crystal; space group; system; expt.; method; remark; result
Al2AsN; Cm; -0.5% biaxial strain in the (010) plane; -; revTPSS; -; DOS near EF (about ±0.2 eV) 0.026 states/eV per atom
HfZrO4 (HZO); Pc; -2.4% biaxial strain in the (001) plane, other dimensions held; -; GGA-PBE; -; "energy relative to the unstrained structure 21.94 meV atom⁻¹; mean in-plane stress (negative in compression) -12.41 GPa"
Ge3Ni4Si; Pm; -; -; LDA; -; DOS near EF (about ±0.2 eV) 0.290 states/eV per atom
Bi2InSbTe6; -; isolated sheet, +0.5% biaxial strain in its plane; -; HSE; doubtful; ionization potential (IP) 5.5 eV
GeF2; P212121; -4.5% biaxial strain in the (100) plane; unstrained GeF2 (P212121): volume = 16.73 Å³/atom (diffraction); LDA; -; volume 14 A^3/atom
demicheleite-(Cl) (bismuth sulfide chloride); Pnma; -1.5% biaxial strain in the (001) plane; unstrained BiSCl (Pnma): band gap = 1.89 eV (experimental value quoted from Springer Materials); PBE0@PBE; -; calculated band gap 3.2 eV
HfSn; Pm-3m; -; HfSn (P213): volume = 21.88 Å³/atom (diffraction); WC; -; volume 22 A^3/atom
PbO (lead monoxide); -; isolated sheet; -; MACE-MPA-0 (machine-learned potential); without LO-TO splitting; ω_max(Γ) 414 cm-1
O6Pb2SnTi; R3m; -; -; SevenNet-l3i5 (machine-learned potential); -; lowest optical-branch frequency at the BZ center (negative for an imaginary mode) -74.50 cm-1
shcherbinaite (vanadium(V) oxide); -; -3.6% biaxial strain in the (001) plane, other dimensions held; unstrained V2O5 (Pmmn): band gap = 2.3 eV; MS2; -; calculated band gap 2.1 eV
GeSiS4; I-4; +1% biaxial strain in the (001) plane; -; GGA-PBEsol; -; "energy relative to the unstrained structure 0.177 meV atom⁻¹; mean in-plane stress (negative in compression) 0.188 GPa"
Nb2CP; P63/mmc; -; -; LDA; -; DOS near EF (about ±0.2 eV) 0.327 states/eV per atom
In2SbBi; P4mm; -; -; r2SCAN+rVV10; -; enthalpy of formation 0.0 eV/atom
B2NP; P-4m2; Pm order with 67% unlike pairs; -; GGA-PBE; -; energy per atom referenced to the R3m atomic arrangement -25.90 meV atom⁻¹
CrF6Hf; Fm-3m; -; -; GGA-PBEsol; -; calculated band gap 0.0 eV
BiCd2O6Ta; R-3; -; -; GGA-PBE; -; bulk modulus B 141 GPa
Nd3Co11B4; P6/mmm; -; -; GGA-PBE; -; enthalpy of formation -0.3 eV/atom
AlCu2InO4; C2/m; -; -; GGA-PBE; doubtful; average high-frequency dielectric constant 5.385
WC-type niobium mononitride; P-6m2; -; -; WC; doubtful: it includes the strain energy of another functional's geometry; energy relative to the rock-salt phase -191.6 meV atom⁻¹
Co9NbTaTi; P4mm; +1% biaxial strain in the (001) plane; -; GGA-PBE; -; "DOS near EF (about ±0.4 eV) 1.214 states/eV per atom; energy relative to the unstrained structure 2.484 meV atom⁻¹; mean in-plane stress (negative in compression) 3.447 GPa"
Al2AsSb; F-43m; -1% biaxial strain in the (001) plane; -; GGA-PBEsol; -; volume 26 A^3/atom
Pd (palladium); -; -; volume = 14.71 Å³/atom (diffraction); GGA-PBEsol; -; volume 15 A^3/atom
Cd2S3SeZn2; R3m; -; -; r2SCAN+D3(BJ); doubtful: it includes the strain energy of another functional's geometry; enthalpy of formation -0.8 eV/atom
SnGe; P63mc; -; -; GGA-PBEsol; -; bulk modulus B 53 GPa